First-principles data

HSE06 predicts that the (010) surface plane of Rb2ZrCl4Br2 [C2/m] (d_slab = 10.9 Å) has a calculated band gap of 4.53 eV. In the lab, bulk Rb2ZrCl4Br2 (alloy, Fm-3m) shows an optical gap of 3.78 eV (optical band gap).
PET-OMAD-S (machine-learned potential) predicts that RbLiCdSe2 [I-4m2] has a C44 of 8.69 GPa, a ν_VRH of 0.269, a longitudinal sound speed in the polycrystalline material of 2.990 km s⁻¹, a transverse sound velocity v_t of the polycrystalline aggregate of 1.681 km s⁻¹ and a Debye temperature from elastic wave velocities of 187.8 K.